First-principles data

Compound, Symmetry, System, Theory, Remark, Result, experimental value
SrPb5S6, "C2/m, #12", -, r2SCAN, -, lowest q = 0 optical phonon frequency ν_opt (minus sign if imaginary) 43.90 1/cm, -
NaHgBiS4, I-4, -, r2SCAN, -, computed VBM–CBM gap 1.0 eV, -
thortveitite-type indium disilicate, -, uniaxially strained by +1% along [001], HSE06, -, lowest q = 0 optical phonon frequency ν_opt (minus sign if imaginary) 110.4 1/cm, -
W2GeSi3, "Cm, #8", -, r2SCAN+SOC, -, formation energy from the elements -0.2 eV atom⁻¹, -
Hf2SbS, "R3m, #160", -, HSE06, -, average DOS within approximately ±0.2 eV of the Fermi level 0.508 states/eV per atom; ⟨vF⟩ 5.644 10⁵ m/s, -
C54-titanium disilicide, -, -, r2SCAN+rVV10, -, V/N 14 Å3/atom, volume 14.14 Å³/atom (diffraction)
Sn3GeO8, R-3, -, HISS+SOC, -, computed VBM–CBM gap 3.7 eV, -
SmIrPt, Imma, on the lattice of LaIrPt, r2SCAN+SOC, -, computed VBM–CBM gap 0.0 eV, -
Sr2Ca2I3Br5, Cm, -, LDA, -, V/N 35 Å3/atom, -
Y3CoAl3Si2, "P-62m, #189", -, r2SCAN+rVV10, -, V/N 19 Å3/atom, -
K2NaSb, F-43m, -, mTASK, -, electron band mass 0.30 m_e, -
ZnIn2O2Se2, "C2, #5", -, PBEsol, -, "average DOS within approximately ±0.2 eV of the Fermi level 0.071 states/eV per atom; G_VRH 15.94 GPa; isotropic Young's modulus in the Voigt–Reuss–Hill (VRH) scheme 43.02 GPa; Voigt-Reuss-Hill Poisson ratio ν_VRH 0.349; longitudinal wave speed cL in a polycrystal 3.555 km s⁻¹; speed of sound (shear waves, polycrystal) 1.712 km s⁻¹", -
AgTi5, P-6m2, -, PET-MAD-S 1.6 (machine-learned potential), -, K0 97 GPa, -
Ba5SSe4, "Immm, #71", -, HISS, -, computed minimum vertical band gap 3.230 eV, -
RuAl3, "P4_2/mnm, #136", -, PBEsol+DMFT, -, largest long-lived d-shell local moment in the paramagnetic state 0.000 Bohr magnetons; largest equal-time local magnetic moment of any d shell 1.353 Bohr magnetons, -
ScAl2CNO, "R-3m, #166", uniaxially strained by -3% along [11-20], SevenNet-l3i5+D3(BJ) (machine-learned potential), -, strain energy 8.891 meV per atom; stress along the uniaxial loading direction (positive for tension) -8.595 GPa, -
Sr2Mg4Bi3Sb, "Amm2, #38", -, r2SCAN+rVV10, doubtful, hole eff. mass (directional harmonic avg.) 0.287 m_e, -
MgHgGe2As4, "I-4, #82", -, HSE06, -, crystallographic density Dx 5.564 g cm⁻³; ⟨dNN⟩ 2.490 Å; cell length a 5.960 Å; c 11.25 Å; mean Ge–neighbor distance (4 nearest neighbors) 2.444 Å, -
LaAg2Ga2, "I4/mmm, #139", -, HSE12s, -, average DOS within approximately ±0.2 eV of the Fermi level 0.431 states/eV per atom, -
RuOF, P3m1, -, HSE06, doubtful: it includes the strain energy of another functional's geometry, formation energy from the elements -1.1 eV atom⁻¹, -
CdSiP2, Pna21, on the lattice of ZnSiP2, r2SCAN, without LO-TO splitting, highest Γ-point phonon frequency 576 1/cm, -
MoCuNi2, "I-4m2, #119", -, MACE-MPA-0 (machine-learned potential), -, K0 216 GPa, -
V2Cu2C, "R-3m, #166", -, HSE06, -, formation energy from the elements -0.2 eV atom⁻¹, -
L12 Fe3Pt, -, "under biaxial strain of +2.4% in the (110) plane, other dimensions fixed", MACE-MPA-0 (machine-learned potential), -, strain energy 17.36 meV per atom; direction-averaged in-plane stress σip (positive for tension) 8.579 GPa, -
Ti3CuN2, "P6_3/mmc, #194", -, r2SCAN, -, average DOS within approximately ±0.4 eV of the Fermi level 0.586 states/eV per atom, -
TiRuRhAl, "F-43m, #216", -, PBEsol, -, average DOS within approximately ±0.2 eV of the Fermi level 0.070 states/eV per atom; G_VRH 128.5 GPa; isotropic Young's modulus in the Voigt–Reuss–Hill (VRH) scheme 324.7 GPa; stiffness matrix element C11 412.6 GPa; stiffness matrix element C12 136.2 GPa; stiffness matrix element C44 122.5 GPa, -
Ba2LuPO6, Fm-3m, +0.8% biaxial strain in the (001) plane, HISS+SOC, -, lowest q = 0 optical phonon frequency ν_opt (minus sign if imaginary) 140.9 1/cm, -
cubic Ti3Sb, -, -, HSE06, -, lowest q = 0 optical phonon frequency ν_opt (minus sign if imaginary) 87.95 1/cm, -
Ti3Ru4Al, "Pmmm, #47", -, LDA, -, average DOS within approximately ±0.2 eV of the Fermi level 0.373 states/eV per atom, -
MgZnIn4O8, "F-43m, #216", uniaxially strained by -2.25% along [111], r2SCAN, -, V/N 13 Å3/atom, -
Rh2Zr3Cd, "Fmmm, #69", -, r2SCAN, -, average DOS within approximately ±0.2 eV of the Fermi level 0.827 states/eV per atom, -
BaSrSi4, "C222_1, #20", -, PBE0, doubtful: it includes the strain energy of another functional's geometry, alloy formation enthalpy from the P4332 parent compounds BaSi2 and SrSi2 2.133 meV per atom, -